First-principles data

The (11-24) surface of B82-Zr2Al (P63/mmc) was studied in r2SCAN, where its surface formation energy equals 1.90 J/m². A neutral V(Se) center in tetragonal PdSe (#135) was studied in r2SCAN, where its M_tot(with vacancy) − M_tot(pristine) equals 0.00 μ_B. La3Al2Se7 (P3) was studied in r2SCAN+rVV10, where its theoretical density equals 5.35 g cm⁻³, its energy relative to competing phases equals 26 meV atom⁻¹ and its atomization energy per atom equals 5.07 eV per atom. trigonal BaV₄Sb₂O₁₆ (#147) was studied in r2SCAN+rVV10, where its magnetic moment equals 0.00 μB per atom. Within r2SCAN+rVV10, triclinic PdPtRu₂Te₈ (#2) is found to have a K_0 of 104 GPa. Within r2SCAN, KMgBi (P4/nmm) (temperature: 300) is found to have a c-axis lattice thermal conductivity at room temperature from the Boltzmann transport equation with r2SCAN of 1.03 W m-1 K-1. When it is measured, the thermal conductivity is 0.929 W/(m K) (single crystal, along c, 300 K, steady-state heater and sink). Within r2SCAN+rVV10, trigonal CsSn₇Se₁₄ (#147) is found to have a theoretical density of 4.34 g cm⁻³, an atomization energy per atom of 3.36 eV per atom and a DOS(E_F) of 0.225 per eV per atom. Ca4Ir7Ge6 (Im-3m) was studied in r2SCAN, where its K_0 equals 140 GPa. Within PBEsol, Co3Ge2 (Pnma) is found to have a K_0 of 205 GPa. Within HSE06, orthorhombic ordered GeSe₀.₇₅S₀.₂₅ (#31) is found to have a computed band gap E_g of 1.17 eV. As measured, GeSe0.75S0.25 (alloy, Pnma) has a band gap of 1.27 eV (nanostructure, diffuse reflectance). orthorhombic CsZnScS₃ (#63) was studied in HSE06, where its computed band gap E_g equals 3.18 eV. Cu4Be (P21/m) was studied in r2SCAN, where its ΔE_f equals -0.01 eV per atom. cubic Sr₂MgCrO₆ (#225) was studied in r2SCAN+U, where its shear elastic modulus equals 84 GPa and its Young's modulus E equals 212 GPa. monoclinic ordered Sn₀.₇₅Ge₀.₂₅O₂ (#15) was studied in HSE06, where its computed minimum direct energy gap equals 3.25 eV and its computed E_g (with SOC) equals 3.26 eV. tetragonal CsAl₃Sb₂Te₂ (#119) was studied in HSE06+D3, where its mean atomic volume equals 31.5 Å³ per atom. orthorhombic K₁₆Cd₈OTe₁₅ (#26) was studied in r2SCAN+rVV10, where its K_0 equals 19 GPa. Within r2SCAN, monoclinic NaSr₅Zn₆O₁₂ (#4) (remark: the magnetic order is undecided) is found to have a magnetic moment of 0.04 μB per atom. forsterite (Mg₂SiO₄) (ion: Mn2+) was studied in a hybrid's calculation of manganese's light (HSE06 ΔSCF on r2SCAN+U's structure, scaled to measurement), where its emission energy E_em of Mn²⁺ equals 1.9 eV. trigonal Ti₂V₈Cd₂Al₄C₅ (#164) was studied in r2SCAN, where its theoretical density equals 5.56 g cm⁻³, its energy relative to competing phases equals 18 meV atom⁻¹, its atomization energy per atom equals 5.38 eV per atom and its DOS(E_F) equals 0.48 per eV per atom. cubic ordered LiBr₀.₂₅Cl₀.₇₅ (#221) was studied in r2SCAN, where its mean atomic volume equals 17.7 Å³ per atom. Within r2SCAN, hexagonal TiV₂AlB₄ (#194) is found to have a mean atomic volume of 9.9 Å³ per atom. monoclinic Hg₂Br₃F (#12) was studied in r2SCAN+rVV10, where its shear elastic modulus equals 5 GPa and its Young's modulus E equals 13 GPa. cubic Ba₄Mo₃Se₇ (#225) was studied in r2SCAN, where its magnetic moment equals 0.00 μB per atom. Within r2SCAN, tetragonal Zr₁₁N₁₆ (#81) is found to have a mean atomic volume of 11.5 Å³ per atom.